First-principles data

According to DFT-HSE06, KNa2BiO4 (I-42m) has an average volume per atom of 17 Å^3/atom.
At the BEEF-vdW level, Lu2RuP (Amm2) shows an average volume per atom of 20 Å^3/atom.
According to SevenNet-0 (machine-learned potential), TaWRu (Amm2) has an average volume per atom of 16 Å^3/atom.
At the N12 level, InPO4 (I4_1/amd) shows an average volume per atom of 11 Å^3/atom. When InPO4 (Cmcm) is measured, the volume is 11.75 Å³/atom (diffraction).
According to BEEF-vdW, In3AlSb2As2 (R3m) (under biaxial strain of -1.2% in the (0001) plane) has an average volume per atom of 31 Å^3/atom.
According to SCAN, Zn3Al5 (Cmmm) has an average volume per atom of 15 Å^3/atom.
According to optB86b-vdW, CoSi (Pnma) has an average volume per atom of 12 Å^3/atom.
According to r2SCAN+D3(BJ), Y3Ge2 (R-3m) has an average volume per atom of 30 Å^3/atom.